Computed values

When Cd2MnS2Se in P3m1 is calculated with DFT (PBE) (remark: not the ground state), the magnetization M is 0.83 μB/atom. We ran r2SCAN meta-GGA on Fe2Pb2O7 in Ima2 and found that its magnetization M is 0.06 μB/atom. When Cd5MnS5Se in P3m1 (at 0.5 GPa) is calculated with DFT (PBE), the magnetization M is 0.42 μB/atom. When Ni3TeO6 in R3 (spins ferromagnetic) is calculated with PBE+U, the magnetization M is 0.60 μB/atom. When MnAuP in P-62m is calculated with DFT (PBE), the magnetization M is 1.34 μB/atom. When Na2CoV3O8 in R3c is calculated with PBE+U, the magnetization M is 0.00 μB/atom. When ScFe2Al2O7 in C2/c is calculated with r2SCAN meta-GGA, the magnetization M is 0.75 μB/atom. As measured, Ba0.5La0.5CoO3 (P4/mmm) has a saturation moment per atom of 0.4 μB (5 K, SQUID magnetometry). When BaLaCo2O6 in P4/mmm (spins alternating (001) planes) is calculated with DFT (PBEsol) (remark: doubtful), the magnetization M is 0.00 μB/atom.